Calculations on CuSe (cupric selenide) (space group F-43m) with r²SCAN yield a bulk modulus of 77 GPa. Calculations on NbSiC₂ (space group P3m1) with LAK yield a density of states within about 0.2 eV of the Fermi level of 0.312 states/eV per atom. Calculations on W₂MoCrN₄ (space group P3m1) with SevenNet-0 (machine-learned potential) yield a formation energy of -0.4 eV/atom. Calculations on WO3 (space group P4/nmm) with PET-MAD-S 1.6 (machine-learned potential) yield a shear modulus (Hill average) of 85.63 GPa, a Young's modulus (Hill average) of 215.0 GPa, an elastic constant C11 of 308.7 GPa, an elastic constant C12 of 168.6 GPa, an elastic constant C13 of 82.66 GPa and an elastic constant C33 of 156.9 GPa. With PBE, we obtain for Hg₃S₂Se (space group P-3m1) (on the lattice of Pb3S2Se) a density of states within about 0.2 eV of the Fermi level of 0.506 states/eV per atom. With PBEsol, we obtain for Nb₃TiO₈ (space group P-43m) (on the lattice of Hf3TiO8) a density of states within about 0.4 eV of the Fermi level of 0.630 states/eV per atom. Calculations on Al₄P₂BiSb (space group Pmm2) (-1.2% uniaxial strain along [010]) with MACE-MPA-0 (machine-learned potential) yield an energy relative to the unstrained cell of 0.771 meV/atom and a uniaxial stress, positive in tension of -0.806 GPa. With rSCAN, we obtain for BNO₄ (space group I-4) a formation energy of -0.8 eV/atom. With PBEsol, we obtain for 4H-carborundum (+2% uniaxial strain along [11-20]) an energy relative to the unstrained cell of 5.441 meV/atom and a uniaxial stress, positive in tension of 8.833 GPa. With CHGNet 0.3.0 (machine-learned potential), we obtain for ZB indium monophosphide (+1.5% biaxial strain in the (001) plane) (remark: without LO-TO splitting) a highest zone-center phonon of 208 cm-1. Experimentally, unstrained InP (zinc blende, F-43m) has a highest zone-centre phonon of 305 cm⁻¹ (single crystal, 300 K, Raman scattering). Calculations on Cd₂Mg₂S₃Se (space group Cm) with PBEsol yield a density of 3.794 g/cm³, a mean distance to the nearest neighbour of 2.482 Å, a lattice constant a of 15.11 Å, a lattice constant b of 4.127 Å, a lattice constant c of 7.149 Å and a β of the conventional cell of 118.2 °. With GFN1-xTB (tight binding), we obtain for Ge₃Si₁₁ (space group Imm2) (at 3 GPa) (remark: doubtful) an electron effective mass of 0.45 m_e. With PBE+D3(BJ), we obtain for In₂AlGaSSe₃ (space group P3m1) (-0.8% uniaxial strain along [1-100]) an electron effective mass of 0.14 m_e. With RPBE, we obtain for WMoSe₂Te₂ (space group P3m1) (+0.75% biaxial strain in the (0001) plane) a calculated band gap of 0.4 eV. With PBE, we obtain for K3MoF6 (space group Fm-3m) a largest spin moment on one atom of 1.682 μB. Calculations on Ti4AlN3 (space group P63/mmc) (-1% biaxial strain in the (0001) plane) with PET-MAD-S 1.6 (machine-learned potential) yield an energy relative to the unstrained cell of 2.789 meV/atom and a mean in-plane stress, positive in tension of -4.018 GPa. Calculations on Fe₆PtGe (space group P4/mmm) (-2.4% uniaxial strain along [001], other dimensions held) with PBE yield a mean distance to the nearest neighbour of 2.527 Å, a shortest distance from Fe to its first shell of neighbours of 2.507 Å and a longest distance from Fe to its first shell of neighbours of 2.662 Å. With PBEsol, we obtain for CdZn4Se5 (space group R3m) a volume of 24 Å³/atom. With PBE0, we obtain for chalcopyrite copper gallium ditelluride (space group I-42d) (+1.6% biaxial strain in the (001) plane, other dimensions held) a calculated band gap of 1.6 eV. Experiment gives unstrained CuGaTe2 (chalcopyrite, I-42d) a band gap of 1.23 eV. Calculations on ZrMoSe4 (space group P-6m2) with GFN1-xTB (tight binding) (remark: doubtful: it relaxed to a cell whose proportions differ from the given one's by over 8%) yield a volume of 22 Å³/atom. With PBEsol, we obtain for CoAg₂NiAl₄ (space group I4mm) a formation energy of -0.3 eV/atom. Calculations on Na₂CO₃ (disodium carbonate) (space group C2/m) with r²SCAN yield an electron effective mass of 0.61 m_e. Calculations on InGaO₃ (space group R32) (on the lattice of InAlO3) with PBE yield a calculated smallest direct gap of 2.051 eV. In the lab, unstrained InGaO3 (β-Ga2O3 type, C2/m) shows a band gap of 3.3 eV (approximate). With MACE-MPA-0 (machine-learned potential), we obtain for Cs2AgGaF6 (space group Fm-3m) a volume of 18 Å³/atom.